[PBEsol] γ-Ge3N4: low-frequency dielectric constant = 16 [experimental value: Ge3N4 (phase not stated): static permittivity = 6.5 (film)]
[PBEsol] CsKAuAs in Ama2 (remark: doubtful): low-frequency dielectric constant = 14
[PBEsol] SrZrF6 in Cmme: low-frequency dielectric constant = 12
[PBEsol] zinc-blende AlAs in F-43m, +1.5% [110] uniaxial strain: low-frequency dielectric constant = 12 [experimental value: unstrained AlAs (zincblende, F-43m): static permittivity = 10.1 (298 K)]
[r2SCAN] In2Al3As3P2 in R3m, (0001)-plane biaxial strain: +1%, cell clamped out of plane: low-frequency dielectric constant = 11
[PBEsol] CsLiO in P4/nmm: low-frequency dielectric constant = 13
[PBEsol] MgZnHg2S4 in I-42m (remark: doubtful): low-frequency dielectric constant = 13
[r2SCAN] Na2LaO6I in R-3, +2% equibiaxial strain in (11-20): low-frequency dielectric constant = 19
[PBEsol] SnPbMg2SeTe3 in Pm (remark: doubtful): low-frequency dielectric constant = 18
[r2SCAN] α-quartz GeO2 in P3121, +4.5% shear strain between [1-100] and [11-20]: low-frequency dielectric constant = 6 [experimental value: unstrained GeO2 (phase not stated): static permittivity = 7.44 (in the basal plane, 298 K, infrared)]
[r2SCAN] Cs3KRb2Au3Br3 in Cm, using the Cs3KRb2Au3Cl3 cell parameters: low-frequency dielectric constant = 5
[r2SCAN] CsCdTlCl6 in P312, -1.5% equibiaxial strain in (0001): low-frequency dielectric constant = 7
[PBEsol] two-layer pseudowollastonite (CaSiO3), -1% equibiaxial strain in (001): low-frequency dielectric constant = 10 [experimental value: unstrained CaSiO3 (α, C2/c): static permittivity = 6.82 (ceramic, at microwave frequency)]
[PBEsol] Al2TaNbO8 in Imm2: low-frequency dielectric constant = 49
[PBEsol] ZnV2O6 in C2, +3.6% shear strain between [010] and [001]: low-frequency dielectric constant = 12 [experimental value: unstrained ZnV2O6 (C2/m): static permittivity = 14.6 (polycrystal, microwave dielectric measurement)]
[r2SCAN] Mg2SiO4 in P-3m1, -2.4% [1-100] uniaxial strain: low-frequency dielectric constant = 7 [experimental value: unstrained Mg2SiO4 (Pnma): static permittivity = 6 (ceramic, at 1 MHz, bulk density 2.8 g/cm3)]
[PBEsol] Ag2GaAlO4 in Pnnm (remark: doubtful): low-frequency dielectric constant = 11
[PBEsol] Ag3TaTe4 in P-43m: low-frequency dielectric constant = 8
[PBEsol] GeSi4C5 in P3m1: low-frequency dielectric constant = 11
[PBEsol+U] LiAg3TiSe4 in P-43m: low-frequency dielectric constant = 13
[r2SCAN] NaNbS3 in R-3: low-frequency dielectric constant = 22
[PBEsol] Ra2LaBiO6 in R-3: low-frequency dielectric constant = 28
[PBEsol] PbCd3Se3Te in Pmm2, +3% biaxial strain in the (010) plane, other dimensions held: low-frequency dielectric constant = 12
[PBEsol] MgLuAlO4 in Imma, +2% [010] uniaxial strain: low-frequency dielectric constant = 13
[PBEsol] ordered Ge0.125Si0.875C in P-4m2 (remark: doubtful): low-frequency dielectric constant = 11
[PBEsol] BaCaH2O2At2 in Cm: low-frequency dielectric constant = 9
[PBEsol] CsTiO6Br in P312 (remark: doubtful): low-frequency dielectric constant = 12
[r2SCAN+D3(BJ)] SrGaAlSe4 in P4/nbm: low-frequency dielectric constant = 9
[r2SCAN] BaBiBO4 in C2/m: low-frequency dielectric constant = 17
[r2SCAN] Mg2S3O in P21: low-frequency dielectric constant = 12
[r2SCAN] RbKS5 in Cm: low-frequency dielectric constant = 6
[PBEsol] CaAg2S2 in P-3m1 (remark: doubtful): low-frequency dielectric constant = 16